First-principles data

Formula & Symmetry & Case & measured & Theory & Remark & Result \\
\hline
Al$_{35}$SnAs$_{36}$ & P$\bar{3}$m1, trigonal & - & - & r2SCAN & - & net magnetic moment μ 0.00 μ_B/atom \\
D0a NbPt$_{3}$(021) & - & - & - & PBEsol & - & electron work function 5.11 eV \\
La$_{3}$NI$_{3}$ & P2$_{1}$/m, monoclinic & - & - & r2SCAN+rVV10 & - & elongation ratio of the Wulff shape 1.73; flatness of the equilibrium crystal habit 1.553; largest {hkl} Wulff area fraction 48 %; area-averaged γ of the equilibrium crystal shape (ECS) 0.32 J/m2; nanoparticle formation energy (size 5 nm) -1.490 eV atom⁻¹; sphericity Ψ of the equilibrium particle shape 0.79 \\
Bi$_{2}$W$_{3}$O$_{10}$(TeO$_{3}$)$_{2}$ & C2/c, monoclinic & - & - & r2SCAN & - & cell volume per atom 13.9 A^3/atom \\
Hf4GaN2 & Cmcm & - & - & r2SCAN & - & theoretical density 12.89 g/cm^3; ΔE vs. competing phases 51 meV/atom; atomisation energy per atom 6.71 eV atom⁻¹; DOS(E$_{F}$) 0.31 per eV per atom \\
FeCu$_{3}$Al$_{6}$ & P3m1, trigonal & - & - & r2SCAN & - & theoretical density 4.72 g/cm^3; ΔE vs. competing phases 19 meV/atom; atomisation energy per atom 4.02 eV atom⁻¹; DOS(E$_{F}$) 0.25 per eV per atom \\
HfSnO$_{4}$ & P2/c, monoclinic & - & - & r2SCANh & - & calculated minimum direct band gap 5.19 eV; theoretical density 8.33 g/cm^3; ΔE vs. competing phases 30 meV/atom \\
Ti3InO & Pm-3m & - & - & r2SCAN & the magnetic order is undecided & net magnetic moment μ 0.62 μ_B/atom \\
TlHoS$_{2}$ & R$\bar{3}$m, rhombohedral & - & - & derived from a search for surface states (r2SCAN+rVV10) & 4f levels left out & semi-local surface gap normalised to the bulk value, E$_{g}$,surf/E$_{g}$,bulk 100 % \\
MgHfO$_{3}$ & R$\bar{3}$, rhombohedral & - & - & r2SCAN+rVV10 & - & K$_{0}$ 164 GPa \\
NaAu2Al2 & P4/nmm & - & - & r2SCAN & - & theoretical density 7.79 g/cm^3; ΔE vs. competing phases 39 meV/atom; atomisation energy per atom 3.43 eV atom⁻¹; DOS(E$_{F}$) 0.31 per eV per atom \\
spinel CuRh2S4 & Fd-3m & (111) surface & - & r2SCAN & - & electron work function 5.04 eV \\
KYSiS$_{4}$ & P2$_{1}$, monoclinic & - & - & r2SCAN & - & net magnetic moment μ 0.00 μ_B/atom \\
Sr$_{4}$GeN$_{4}$ & C2/c, monoclinic & neutral point defect v$_{\mathrm{N}}$, in the nitrogen-rich limit & - & r2SCAN & - & E$_{f}$ 2.23 eV \\
PrMg$_{2}$Cu$_{9}$ & P6$_{3}$/mmc, hexagonal & - & - & r2SCAN & - & K$_{0}$ 108 GPa \\
Zr$_{5}$TiN$_{6}$ & C2/m, monoclinic & - & - & r2SCAN & - & calculated band gap 0.00 eV \\
Zn3Ga2Se6 & P3m1 & - & - & r2SCAN+rVV10 & - & formation energy -0.66 eV atom⁻¹ \\
V$_{3}$GaO(131) & Cmcm, orthorhombic & - & - & r2SCAN & - & surface energy per unit area 1.71 J/m2 \\
CaRu$_{4}$Bi$_{12}$ & Im$\bar{3}$, cubic & - & - & r2SCAN & - & theoretical density 10.65 g/cm^3; ΔE vs. competing phases 85 meV/atom; atomisation energy per atom 3.24 eV atom⁻¹; DOS(E$_{F}$) 0.88 per eV per atom \\
BaZn2O3 & Immm & - & - & PBEsol & - & area-averaged γ of the equilibrium crystal shape (ECS) 0.83 J/m2; largest {hkl} Wulff area fraction 28 %; flatness of the equilibrium crystal habit 1.23; elongation ratio of the Wulff shape 1.06; sphericity Ψ of the equilibrium particle shape 0.949; nanoparticle formation energy (size 5 nm) -1.786 eV atom⁻¹ \\
ZnSiBi2 & I-42d & (100) surface & - & r2SCAN & - & electron work function 4.31 eV \\
ScIr$_{2}$ & P6$_{3}$/mmc, hexagonal & NSP calculation & ScIr2 (Fd-3m): formation enthalpy -199 kJ/mol (by direct synthesis calorimetry) & r2SCAN & - & formation energy -0.85 eV atom⁻¹ \\
SrCuBi(10$\bar{1}$2) & P6$_{3}$/mmc, hexagonal & - & - & r2SCAN+rVV10 & - & electron work function 3.50 eV \\
CuAlSnS$_{4}$(110) & Imma, orthorhombic & - & - & r2SCAN+rVV10 & - & surface energy per unit area 0.67 J/m2 \\
LaMnAl$_{11}$ & C2/m, monoclinic & - & - & r2SCAN & - & cell volume per atom 17.2 A^3/atom \\
Mn3RuAl4 & Pmma & - & - & r2SCAN & - & average formation energy E$_{f}$ for a vacancy set 0.91 eV \\
Sr3CaHf4O12 & Pm & - & - & a fit to the RPA's screening (on r2SCAN's bands) & - & reciprocal screening length 1.43 Å⁻¹ \\
PdAuIn$_{2}$(02$\bar{2}$1) & P$\bar{3}$m1, trigonal & - & - & RPBE & - & surface energy per unit area 0.55 J/m2 \\
CaCoOTe & P6$_{3}$mc, hexagonal & - & - & r2SCAN+rVV10 & - & K$_{0}$ 59 GPa \\
Ti$_{3}$GaC$_{2}$ MAX phase & - & face: (0 0 1), rich: Ga & - & r2SCAN & - & surface energy of the most stable (001) termination in the Ga-rich limit 1.32 J/m2; work function of the most stable (001) termination in the Ga-rich limit 4.53 eV \\
Cd$_{3}$Zn$_{2}$TeS$_{4}$ & Imm2, orthorhombic & - & - & r2SCAN+rVV10 & - & theoretical density 5.01 g/cm^3; ΔE vs. competing phases 53 meV/atom; atomisation energy per atom 2.97 eV atom⁻¹ \\
FeSbSe & P2$_{1}$/c, monoclinic & - & - & HSE06 & - & calculated minimum direct band gap 1.43 eV \\